Calculated properties

| Formula | Space group | Theory | ΔH_f [eV/atom] | measured |
|---|---|---|---|---|
| CdSe | Pm-3n | r2SCAN+rVV10 | -0.59 | CdSe (P63mc): formation enthalpy = -136 kJ/mol |
| monoclinic HfVTe4 | C2/m | r2SCAN+rVV10 | -0.69 | - |
| trigonal FeSnIrO6 | P-31c | r2SCAN+U | -1.34 | - |
| Y2Ni3Ir | R-3m | DFT-r2SCAN | -0.53 | - |
| orthorhombic WFe2B | Cmcm | DFT-r2SCAN | -0.18 | - |
| CaMo13P9 | P-6m2 | DFT-r2SCAN | -0.59 | - |
| tetragonal BaMnSb2 | I4/mmm | r2SCAN+rVV10 | -0.81 | - |
| triclinic Sr4PbPt4O11 | P-1 | DFT-r2SCAN | -1.78 | - |
| orthorhombic HoO(NO3) | Pcca | r2SCAN+rVV10 | -1.93 | - |
| monoclinic CuSe3O9 | Cc | DFT-r2SCAN | -0.57 | - |
| cubic Y4PdAl | F-43m | DFT-r2SCAN | -0.49 | - |
| L21 Co2TiGe | - | DFT-r2SCAN | -0.50 | formation enthalpy = -237 kJ/mol (give or take 0.039, at 298 K, by direct synthesis calorimetry) |
| orthorhombic Cr(OH)F | P2_12_12_1 | r2SCAN+U | -1.90 | - |
| monoclinic Cu5AsSe6 | C2/m | DFT-r2SCAN | -0.09 | - |
| orthorhombic SrCaMgAsP | Cmc2_1 | r2SCAN+rVV10 | -1.29 | - |
| dhcp Co | - | DFT-r2SCAN | 0.02 | Co (face-centered cubic, Fm-3m): formation enthalpy = 0.11 kcal/mol, or 0.00477 eV/atom (298 K, relative to hexagonal Co) |
| Sc4Cu3Ag | Pmmm | DFT-r2SCAN | -0.26 | - |
| monoclinic Sr3Co2WO9 | C2/m | r2SCAN+U | -2.40 | - |
| triclinic C10H11NO2S | P-1 | r2SCAN+rVV10 | -0.18 | - |
| orthorhombic LiNiU2S5 | Cmc2_1 | DFT-r2SCAN | -1.50 | - |
| PbMgS2 | R-3m | DFT-r2SCAN | -1.10 | - |
| sigma-Ta2Al | - | DFT-r2SCAN | -0.30 | formation enthalpy = -34.2 kJ/mol (298 K, Knudsen effusion mass spectrometry) |
| rhombohedral Fe12GaSi3 | R-3m | DFT-r2SCAN | -0.16 | - |
| tetragonal Sr2MnRh4As3 | P-4m2 | DFT-r2SCAN | -0.81 | - |
| Yb2ZnS4 | Pnma | DFT-r2SCAN | -1.71 | - |
| monoclinic NaTi2Cl7 | P2_1/m | r2SCAN+U+rVV10 | -1.89 | - |
| orthorhombic LaCoAl | Pnma | DFT-r2SCAN | -0.23 | - |
| tetragonal LaAg4Al8 | I4/mmm | DFT-r2SCAN | -0.19 | - |
| C12H20S6 | I41/a | r2SCAN+rVV10 | -0.07 | - |
| monoclinic MnRh2TeO8 | P2/m | r2SCAN+U | -1.26 | - |
| K2NpF8 | I4/mmm | DFT-r2SCAN | -3.21 | - |
| tetragonal Pd9GaSn2 | I4mm | DFT-r2SCAN | -0.48 | - |